Ni4PtCoMn2 (space group Pmm2, No. 25)
functional: DFT (PBEsol)
lattice constant a: 3.551 Å
lattice constant b: 3.560 Å
lattice constant c: 7.173 Å
density: 10.96 g/cm³
mean distance to the nearest neighbour: 2.483 Å

CrLi3Ge2 (space group C2/c, No. 15)
functional: DFT (PBE)
lattice constant a: 8.237 Å
lattice constant b: 5.626 Å
lattice constant c: 8.850 Å
β of the conventional cell: 117.5 °

ordered Sn0.75Si0.25O2 (space group R-3, No. 148), biaxially strained by +0.8% in the (0001) plane
functional: DFT (PBEsol)
lattice constant a: 6.963 Å
lattice constant c: 8.782 Å
density: 6.920 g/cm³
mean distance to the nearest neighbour: 1.916 Å
shortest distance from Sn to its first shell of neighbours: 2.021 Å
longest distance from Sn to its first shell of neighbours: 2.175 Å

Fe3LaSi2 (space group P6/mmm, No. 191), spin-paired calculation
functional: DFT (PBE)
lattice constant a: 5.346 Å
density: 6.851 g/cm³
mean distance to the nearest neighbour: 2.475 Å

copper magnesium tin sulfide (Cu2MgSnS4) (space group P-3m1, No. 164), at 4 gigapascals
functional: DFT (PBE)
lattice constant a: 3.743 Å
lattice constant c: 14.03 Å
density: 3.888 g/cm³
mean distance to the nearest neighbour: 2.215 Å
shortest distance from Sn to its first shell of neighbours: 2.622 Å
longest distance from Sn to its first shell of neighbours: 2.622 Å

ScLaS3 (space group Pnma, No. 62), biaxially strained by -1.5% in the (010) plane
functional: DFT (PBEsol)
lattice constant a: 7.051 Å
lattice constant b: 9.631 Å
lattice constant c: 6.360 Å
density: 4.307 g/cm³
mean distance to the nearest neighbour: 2.576 Å
shortest distance from La to its first shell of neighbours: 2.824 Å

Cr2Y3Si3 (space group Cmcm, No. 63)
functional: DFT (PBE)
lattice constant a: 4.168 Å
lattice constant b: 10.93 Å
lattice constant c: 13.79 Å

ordered Si0.625Ge0.375 (space group P-43m, No. 215)
functional: DFT (PBEsol)
lattice constant a: 5.527 Å
density: 3.525 g/cm³
mean distance to the nearest neighbour: 2.380 Å

calcium thiogallate (CaGa2S4) (space group Cccm, No. 66), uniaxial [100] strain of -1.5%
functional: DFT (PBEsol)
lattice constant a: 5.880 Å
lattice constant b: 10.02 Å
lattice constant c: 10.07 Å
density: 3.448 g/cm³
mean distance to the nearest neighbour: 2.361 Å
shortest distance from Ca to its first shell of neighbours: 2.950 Å

orthorhombic magnesium silicon nitride (space group Pna2_1, No. 33)
functional: DFT-LDA
lattice constant a: 5.246 Å
lattice constant b: 6.421 Å
lattice constant c: 4.960 Å
density: 3.197 g/cm³
mean distance to the nearest neighbour: 1.816 Å
shortest distance from N to its first shell of neighbours: 1.729 Å
experimental value: a = 5.272, b = 6.473, c = 4.986 Å (300 K, time-of-flight neutron powder diffraction, on the paper's own axes), density = 3140 kg/m³ (ceramic, 300 K)

Sc2In2GaN5 (space group R3m)
functional: DFT (PBEsol)
lattice constant a: 3.187 Å
lattice constant c: 38.71 Å
density: 6.719 g/cm³
mean distance to the nearest neighbour: 2.231 Å
shortest distance from In to its first shell of neighbours: 2.290 Å
longest distance from In to its first shell of neighbours: 2.315 Å

Nb2WMoO8 (space group C2/m)
functional: DFT (PBE)
lattice constant a: 9.935 Å
lattice constant b: 5.650 Å
lattice constant c: 4.972 Å
density: 7.064 g/cm³
mean distance to the nearest neighbour: 2.007 Å
β of the conventional cell: 90.34 °

PtHfS4 (space group P2/m, No. 10)
functional: PBE+D3(BJ)
lattice constant a: 5.635 Å
lattice constant b: 3.595 Å
lattice constant c: 5.881 Å
density: 6.999 g/cm³
mean distance to the nearest neighbour: 2.445 Å
β of the conventional cell: 92.22 °

PdCoSi2 (space group P2_1, No. 4)
functional: DFT (r2SCAN)
lattice constant a: 4.599 Å
lattice constant b: 4.619 Å
lattice constant c: 4.613 Å
density: 7.511 g/cm³
mean distance to the nearest neighbour: 2.379 Å
β of the conventional cell: 92.04 °

PbGeCSi (space group Pm, No. 6), biaxially strained by +1% in the (001) plane
functional: DFT (PBEsol)
lattice constant a: 6.794 Å
lattice constant b: 3.202 Å
lattice constant c: 8.148 Å
density: 6.146 g/cm³
mean distance to the nearest neighbour: 2.091 Å
shortest distance from Ge to its first shell of neighbours: 2.370 Å

InGaAl6N8 (space group Pm), +2.4% uniaxial strain along [010]
functional: DFT (PBEsol)
lattice constant a: 5.456 Å
lattice constant b: 3.241 Å
lattice constant c: 10.20 Å
density: 4.220 g/cm³
mean distance to the nearest neighbour: 1.911 Å
shortest distance from N to its first shell of neighbours: 1.840 Å

TaIr3O8 (space group Cmmm)
functional: DFT (PBE)
lattice constant a: 6.519 Å
lattice constant b: 6.628 Å
lattice constant c: 6.290 Å
density: 10.82 g/cm³
mean distance to the nearest neighbour: 1.999 Å
shortest distance from Ir to its first shell of neighbours: 1.989 Å

NbTaCSi (space group R3m, No. 160)
functional: DFT (r2SCAN)
lattice constant a: 3.170 Å
lattice constant c: 19.48 Å
density: 9.224 g/cm³
mean distance to the nearest neighbour: 2.319 Å

CrMoB8 (space group C2/m, No. 12), at 3 gigapascals
functional: DFT (PBE)
lattice constant a: 7.441 Å
lattice constant b: 2.898 Å
lattice constant c: 7.419 Å
density: 4.919 g/cm³
mean distance to the nearest neighbour: 1.826 Å
shortest distance from Mo to its first shell of neighbours: 2.171 Å

Pt2CoRuSi8 (space group P2/m, No. 10), at 2.5 gigapascals
functional: DFT (PBE)
lattice constant a: 7.032 Å
lattice constant b: 3.914 Å
lattice constant c: 6.905 Å
density: 7.201 g/cm³
mean distance to the nearest neighbour: 2.363 Å
mean distance from the Pt site to its 8 nearest neighbours: 2.498 Å

MnS (space group Cmc21)
functional: DFT (PBEsol)
lattice constant a: 3.812 Å
lattice constant b: 6.411 Å
lattice constant c: 6.320 Å
density: 3.741 g/cm³
mean distance to the nearest neighbour: 2.314 Å
experimental value: MnS (cubic): density = 3.99 g/cm³ (298 K)

L11 PtCo
functional: DFT (PBEsol)
lattice constant a: 2.668 Å
lattice constant c: 12.71 Å
density: 16.15 g/cm³
mean distance to the nearest neighbour: 2.619 Å
experimental value: PtCo (P4/mmm): density = 15.5 g/cm³ (equiatomic permanent-magnet alloy)

SnZnTa2 (space group Pmmm, No. 47), biaxially strained by -0.8% in the (001) plane
functional: DFT (PBE)
lattice constant a: 2.892 Å
lattice constant b: 4.291 Å
lattice constant c: 5.794 Å
density: 12.61 g/cm³
mean distance to the nearest neighbour: 2.838 Å
shortest distance from Ta to its first shell of neighbours: 2.784 Å

Pb5STe4 (space group I4/mmm), at 3 GPa
functional: DFT (PBEsol)
lattice constant a: 4.410 Å
lattice constant c: 31.07 Å
density: 8.675 g/cm³
mean distance to the nearest neighbour: 3.049 Å
shortest distance from Pb to its first shell of neighbours: 2.878 Å
longest distance from Pb to its first shell of neighbours: 3.219 Å

ZnCoO2 (space group P3m1, No. 156)
functional: DFT (PBEsol)
lattice constant a: 3.187 Å
lattice constant c: 15.65 Å
density: 5.657 g/cm³
mean distance to the nearest neighbour: 1.947 Å
shortest distance from Co to another atom: 1.922 Å

InAg (space group P3m1, No. 156), uniaxial [0001] strain of +1.6%
functional: DFT (r2SCAN)
lattice constant a: 3.194 Å
lattice constant c: 9.591 Å
density: 8.728 g/cm³
mean distance to the nearest neighbour: 2.920 Å
shortest distance from In to its first shell of neighbours: 2.982 Å
longest distance from In to its first shell of neighbours: 3.284 Å

NiIrGe2 (space group Pmn2_1, No. 31), biaxially strained by +2% in the (001) plane
functional: DFT (PBEsol)
lattice constant a: 3.654 Å
lattice constant b: 5.438 Å
lattice constant c: 5.897 Å
density: 11.23 g/cm³
mean distance to the nearest neighbour: 2.413 Å
shortest distance from Ge to its first shell of neighbours: 2.411 Å

Pd6PtFe7 (space group P4/mmm, No. 123), biaxially strained by -0.75% in the (001) plane
functional: DFT (PBEsol)
lattice constant a: 2.652 Å
lattice constant c: 26.14 Å
density: 11.06 g/cm³
mean distance to the nearest neighbour: 2.645 Å
shortest distance from Pt to its first shell of neighbours: 2.652 Å
longest distance from Pt to its first shell of neighbours: 2.653 Å

Cu5AgNiPt (space group Pmm2, No. 25), uniaxial [001] strain of -0.75%
functional: DFT (PBEsol)
lattice constant a: 3.615 Å
lattice constant b: 3.735 Å
lattice constant c: 7.322 Å
density: 11.41 g/cm³
mean distance to the nearest neighbour: 2.514 Å
shortest distance from Ag to its first shell of neighbours: 2.581 Å

PdPtSi2 (space group P2_1/m, No. 11), uniaxial [100] strain of -0.5%
functional: DFT (PBEsol)
lattice constant a: 5.543 Å
lattice constant b: 3.538 Å
lattice constant c: 5.988 Å
density: 10.12 g/cm³
mean distance to the nearest neighbour: 2.424 Å
shortest distance from Pt to its first shell of neighbours: 2.428 Å

Nb7TiN8 (space group Cmmm, No. 65)
functional: DFT (r2SCAN)
lattice constant a: 6.214 Å
lattice constant b: 17.64 Å
lattice constant c: 3.092 Å
density: 7.939 g/cm³
mean distance to the nearest neighbour: 2.164 Å

Al2Sn (space group Immm, No. 71), biaxially strained by -1.6% in the (010) plane
functional: DFT (PBE)
lattice constant a: 3.027 Å
lattice constant b: 4.011 Å
lattice constant c: 10.07 Å
density: 4.689 g/cm³
mean distance to the nearest neighbour: 2.896 Å
shortest distance from Al to its first shell of neighbours: 2.831 Å